Computed values

AlB3N4 (space group Imm2), at 3 GPa / rev-vdW-DF2 / CBM effective mass 0.52 m₀
CoNi4Si10 (space group R-3m) / SevenNet-0 (machine-learned potential) (remark: without LO-TO splitting) / highest optical phonon frequency at Γ 353 cm-1
ruthenium nickel silicide RuNiSi4 (space group R-3m, rhombohedral) / PBEsol / mean density of states in a window of roughly ±0.2 eV centred on E_F 0.353 states/eV per atom
TaGeC2 (space group P63mc, hexagonal) / PBE / volumetric mass density 8.574 g/cc / mean nearest-neighbour (NN) spacing 2.043 Å / unit-cell parameter a 3.301 Å / c-axis lattice parameter 11.39 Å / average Ge-site bond length (4 nearest neighbors) 2.033 Å
zinc-blende GaP (space group F-43m, cubic) / GFN1-xTB (tight binding) / average volume per atom 22.5 Å³/atom [observed: volume 20.24 Å³/atom (diffraction)]
Ni3Pt2Ge2Si3 (space group P3m1, trigonal) / WC / mean density of states in a window of roughly ±0.2 eV centred on E_F 0.463 states/eV per atom
Cd3Be3SSe5 (space group P3m1) / PBEsol / ΔH_f -0.59 eV/atom
indium gallium antimonide In2GaSb3 (space group P3m1, trigonal) / PET-OMat-S (machine-learned potential) / elastic constant C44 16.48 GPa
ruthenium cobalt silicide RuCoSi2 (space group P4/mmm, tetragonal), at a pressure of 12 GPa / r2SCAN / mean density of states in a window of roughly ±0.2 eV centred on E_F 0.398 states/eV per atom
titanium chromium nitride TiCrN2 (space group P4/mmm, tetragonal), -2.4% biaxial strain parallel to (110) / PBEsol / mean density of states in a window of roughly ±0.2 eV centred on E_F 0.443 states/eV per atom / avg. Fermi velocity v_F 4.578 10⁵ m/s / spin polarisation of the electronic states near the Fermi level 15.17 % / maximum local spin moment 1.917 μ_B / mean in-plane stress σ_∥ (positive = tensile) -19.17 GPa
strontium zirconium titanium oxide Sr2ZrTiO6 (space group I4/m, tetragonal) / optB88-vdW (remark: doubtful: it includes the strain energy of another functional's geometry) / ΔH_f -3.57 eV/atom
strontium ruthenium lead oxide Sr2RuPbO6 (space group I4/m, tetragonal), fixed Sr2RuSnO6 cell / PBE / mean density of states in a window of roughly ±0.2 eV centred on E_F 0.244 states/eV per atom / spin polarisation of the electronic states near the Fermi level -81.48 % / maximum local spin moment 1.527 μ_B
Ti4C3N (space group R-3m, rhombohedral), -1.2% biaxial strain parallel to (0001) / PBEsol / average volume per atom 9.6 Å³/atom
GeSn2SiO8 (space group Cmm2) / MACE-MPA-0 (machine-learned potential) / bulk modulus B 200 GPa
TiSi2C3 (space group P3m1, trigonal) / PET-OMat-S (machine-learned potential) / G_Hill 91.68 GPa / isotropic Young's modulus in the Voigt–Reuss–Hill (VRH) scheme 235.7 GPa / elastic constant C11 362.5 GPa / elastic constant C12 103.8 GPa / elastic constant C13 82.48 GPa / elastic constant C33 384.0 GPa
In3AsSb2 (space group I-4m2, tetragonal) / PBE+D3 (remark: doubtful) / G_Hill 20.41 GPa / isotropic Young's modulus in the Voigt–Reuss–Hill (VRH) scheme 53.04 GPa / elastic constant C11 75.84 GPa / elastic constant C12 21.82 GPa / elastic constant C13 34.90 GPa / elastic constant C33 61.42 GPa
copper zinc oxide CuZn2O3 (space group P3m1, trigonal) / r2SCAN / volumetric mass density 5.747 g/cc / mean nearest-neighbour (NN) spacing 1.952 Å / unit-cell parameter a 3.208 Å / c-axis lattice parameter 7.854 Å / average Cu-site bond length (4 nearest neighbors) 1.961 Å
neodymium yttrium cobalt boride NdY3Co16B4 (space group P6/mmm, hexagonal) / PBE / unit-cell parameter a 5.032 Å / c-axis lattice parameter 13.64 Å
molybdenum telluride MoTe2, 2D sheet, +0.8% in-plane uniaxial strain perpendicular to the shortest lattice vector / PBEsol / EA 3.77 eV
Al3Ga2Sb2As3 (space group Cm, monoclinic) / PBEsol / calculated minimum direct band gap 0.920 eV
InSbS2 (space group P-6m2) / PBEsol (remark: without LO-TO splitting) / highest optical phonon frequency at Γ 278 cm-1
Ta2NbCrN4 (space group P3m1), +2.4% biaxial strain in the (0001) plane / PET-MAD-S 1.6 (machine-learned potential) / E(ε) − E(0) 11.32 meV per atom / mean in-plane stress σ_∥ (positive = tensile) 5.173 GPa
Ba2Hf2Se3Te3 (space group P-6m2) / BLYP / mean density of states in a window of roughly ±0.2 eV centred on E_F 0.194 states/eV per atom
aluminum gallium oxide AlGaO3 (space group R3c, rhombohedral), +1% biaxial strain parallel to (11-20) / PBEsol / lowest Γ-point phonon frequency excluding acoustic modes (imaginary reported as negative) 184.2 cm-1 / average ε_∞ 3.826 / directionally averaged long-wavelength refractive index 1.956